First-principles data

At the SevenNet-l3i5 (machine-learned potential) level, InGa2P3 (P63mc) shows an incompressibility of 63 GPa.
At the PET-OMat-S+D3(BJ) (machine-learned potential) level, LaBiFe2O6 (R3) shows an incompressibility of 134 GPa.
At the SevenNet-0 (machine-learned potential) level, HgMg3S3Se (P3m1) (same cell size and shape as HgCd3S3Se) shows an incompressibility of 34 GPa.
At the rSCAN level, Ca3PbS (Pm-3m) (1 GPa) (remark: doubtful: differences from other cells or methods may come from unequal k-meshes, smearings or other settings) shows an incompressibility of 44 GPa.
According to DFT-PBEsol, GeSnO4 (Cmmm) has an incompressibility of 211 GPa.
According to GFN1-xTB (tight binding), Ru (4 GPa) has an incompressibility of 239 GPa. Experimentally, Ru (P63/mmc) at ambient pressure has a bulk modulus of 320.8 GPa (298 K, isothermal).
According to GFN1-xTB (tight binding), In3AlN4 (P3m1) has an incompressibility of 80 GPa.
At the DFT-PBE level, rock-salt TaN shows an incompressibility of 334 GPa. As measured, TaN (phase not stated) has a bulk modulus of 288 GPa.
At the SevenNet-0 (machine-learned potential) level, BaCaNb2O6 (P4/mmm) shows an incompressibility of 171 GPa.
According to PET-MAD-S 1.6 (machine-learned potential), Ga5Al2N7 (R-3m) has an incompressibility of 254 GPa.
At the Stillinger-Weber (force field) level, HgZnS2 (P3m1) shows an incompressibility of 87 GPa.
According to SevenNet-l3i5+D3(BJ) (machine-learned potential), Bi2S3 (R-3m) has an incompressibility of 37 GPa. When Bi2S3 (Pnma) is measured, the bulk modulus is 38.9 GPa (powder, pressure-volume equation of state).
According to DFT (LDA), KCl has an incompressibility of 25 GPa. As measured, it has a bulk modulus of 17.5 GPa (295 K).
According to PET-OMat-S (machine-learned potential), PdNiGe4 (R-3m) has an incompressibility of 94 GPa.
According to MACE-MPA-0 (machine-learned potential), CGeSi10 (Cm) has an incompressibility of 77 GPa.
According to GFN1-xTB (tight binding), TaTi3S8 (P-3m1) (remark: doubtful: it relaxed to a cell whose proportions differ from the given one's by over 8%) has an incompressibility of 51 GPa.